Simulation summary

Task: estimate the r²SCAN result for Tb$_2$Ba$_3$P$_4$S$_{16}$ in Pbcn.
Answer: volume per atom 25 Å³ per atom
When Tb2Ba3P4S16 (Pbcn) is measured, the volume is 24.74 Å³/atom (293 K, diffraction).

Q: What does r2SCAN+rVV10 give for forsterite (Mg$_2$SiO$_4$) in Pnma?
A: The volume per atom is 10 Å³ per atom.
In the lab, it shows a volume of 10.33 Å³/atom (298 K, diffraction).

Q: What does DFT-LDA give for alpha-ZnLiPO$_4$?
A: The volume per atom is 11 Å³ per atom.
Experimentally, ZnLiPO4 (Cc) has a volume of 11.97 Å³/atom (diffraction).

Task: estimate the GGA-PBEsol result for AgAsSe$_2$ in R$\bar{3}$m.
Answer: volume per atom 21 Å³ per atom
As measured, AgAsSe2 (R-3m) has a volume of 22.54 Å³/atom (diffraction).

Task: estimate the r²SCAN result for rocksalt CoO.
Answer: volume per atom 9 Å³ per atom
When CoO (Fm-3m) is measured, the volume is 9.68 Å³/atom (diffraction).

Q: What does r2SCAN+D4 give for Fe$_2$Se$_3$O$_9$ in P6$_3$/m?
A: The volume per atom is 14 Å³ per atom.
In experiments on Fe2Se3O9 (P63/m), the volume is 14.04 Å³/atom (293 K, diffraction).

Task: estimate the vdW-DF2 result for L12 Ni$_3$Fe in Pm$\bar{3}$m.
Answer: volume per atom 12 Å³ per atom
In experiments on Ni3Fe (Pm-3m), the volume is 11.14 Å³/atom (diffraction).

Q: What does vdW-DF2 give for CdCl2-type NiI$_2$?
A: The volume per atom is 33 Å³ per atom.

Q: What does GGA-PBEsol give for EuKSiS$_4$ in P2$_1$?
A: The volume per atom is 25 Å³ per atom.
As measured, it has a volume of 24.64 Å³/atom (170 K, diffraction).

Q: What does PBE0 give for BaLa2ZnO5 in I4/mcm?
A: The volume per atom is 15 Å³ per atom.
Experiment gives it a volume of 15.37 Å³/atom (diffraction).

Q: What does PBE+U give for orthorhombic FeYO$_3$ in Pnma?
A: The volume per atom is 12 Å³ per atom.
When it is measured, the volume is 11.19 Å³/atom (diffraction).

Task: estimate the r2SCANh result for MnP-type PtSi.
Answer: volume per atom 15 Å³ per atom
Experimentally, it has a volume of 14.79 Å³/atom (diffraction).

Task: estimate the MS2 result for Nb5Ga3 in I4/mcm.
Answer: volume per atom 17 Å³ per atom
In the lab, Nb5Ga3 (I4/mcm) shows a volume of 16.78 Å³/atom (diffraction).

Q: What does vdW-DF-cx give for Ti$_2$CS MAX phase?
A: The volume per atom is 12 Å³ per atom.
In experiments on it, the volume is 12.49 Å³/atom (diffraction).

Task: estimate the r2SCAN+D3 result for Bi$_2$Ge$_3$O$_9$ in P6$_3$/m.
Answer: volume per atom 15 Å³ per atom
As measured, it has a volume of 14.86 Å³/atom (diffraction).

Task: estimate the GGA-PBE result for chromium phosphide (CrP$_4$) in C2/c.
Answer: volume per atom 15 Å³ per atom

Q: What does r2SCAN-L give for olivine-type Mg$_2$GeSe$_4$?
A: The volume per atom is 24 Å³ per atom.

Q: What does DFT-LDA give for LaFe4Sb12 in Im-3?
A: The volume per atom is 21 Å³ per atom.

Task: estimate the r²SCAN result for NaAsSe2 in Pbca.
Answer: volume per atom 27 Å³ per atom
Experiment gives it a volume of 26.13 Å³/atom (diffraction).

Task: estimate the HSEsol result for calcite-type FeBO$_3$.
Answer: volume per atom 9 Å³ per atom
Experiment gives it a volume of 8.95 Å³/atom (diffraction).

Task: estimate the optB86b-vdW result for YbPO$_4$ in I4$_1$/amd.
Answer: volume per atom 12 Å³ per atom
In experiments on YbPO4 (I41/amd), the volume is 11.52 Å³/atom (diffraction).

Q: What does vdW-DF2 give for half-Heusler BiPtLu?
A: The volume per atom is 27 Å³ per atom.

Q: What does r2SCAN0 give for MnP-type PtGe in Pnma?
A: The volume per atom is 16 Å³ per atom.
As measured, PtGe (Pnma) has a volume of 16.08 Å³/atom (diffraction).

Q: What does revPBE give for Cu3SbSe3 in Pnma?
A: The volume per atom is 22 Å³ per atom.
In experiments on it, the volume is 20.70 Å³/atom (diffraction).